Computed values

C$_{2}$TiW in P6$_{3}$/mmc, #194 by PBEsol → ΔE$_{f}$ -0.60 eV atom⁻¹
antiperovskite Ce3AlN in Pm-3m by r2SCAN+rVV10 → ΔE$_{f}$ -0.87 eV atom⁻¹
LuBr in R-3m by r2SCAN+rVV10 (remark: the magnetic order is undecided) → maximum local magnetic moment 0.23 μ_B, magnetization 0.14 T, unsigned degree of spin polarisation at E$_{F}$ 59 %, energy of the lowest non-ferromagnetic order relative to the ferromagnetic state 0.0 meV per magnetic atom
AuPtTh in Cmcm, #63 by r²SCAN → calculated band gap E$_{g}$ 0.00 eV
LiNaO$_{2}$Zn in P3m1, #156 by DD-r2SCANH with spin-orbit coupling → calculated band gap E$_{g}$ 4.99 eV
Ba$_{3}$Bi$_{2}$IPt$_{2}$ in P6$_{3}$/mmc, #194 by r2SCAN+rVV10 → mean atomic volume 34.3 Å3/atom
O$_{3}$U in P-1, #2 by r2SCAN+D4 → crystal density 8.99 g/cm³, formation energy ΔE$_{cp}$ relative to the most competing phases 13 meV per atom; vs measured: O3U (α): density 7.44 g/cm³
Cs2SCl6 in Fm-3m by r2SCAN+rVV10 → ΔE$_{f}$ -1.31 eV atom⁻¹
BiSbAs in P3m1 by r2SCAN+rVV10 → formation energy ΔE$_{cp}$ relative to the most competing phases 16 meV per atom
Sn2OF2 in C2/m by r2SCAN+rVV10 → magnetic moment per atom 0.00 μB per atom
KZn2As2 in I4/mmm by linear response in PBEsol → λ$_{ep}$ 0.38
Bi$_{2}$O$_{6}$W in Fmm2, #42 by HSE06 (remark: without LO-TO splitting) → highest-frequency Γ mode without LO–TO splitting 842 cm^-1; vs measured: Bi2O6W (orthorhombic Aurivillius, Pca21): highest zone-centre phonon 816 cm⁻¹ (powder, 300 K, Raman)
H$_{4}$K$_{2}$Pt in P4$_{2}$/mnm, #136 by DD-r2SCANH with spin-orbit coupling → calculated band gap E$_{g}$ 5.84 eV
F$_{3}$O$_{4}$PSn$_{3}$ in R3, #146 by HSE06 → calculated band gap E$_{g}$ 4.88 eV; vs measured: optical gap 4.31 eV (at room temperature, by diffuse reflectance, on a powder)
Hg$_{3}$S$_{3}$SeTl$_{2}$ in Cc, #9 by r2SCAN+rVV10 → mean atomic volume 26.0 Å3/atom
NdRu2Si2 in I4/mmm by PBEsol, fully quasi-harmonic → average linear CTE at 300 K from full quasi-harmonic PBEsol calculations 7.2 ppm/K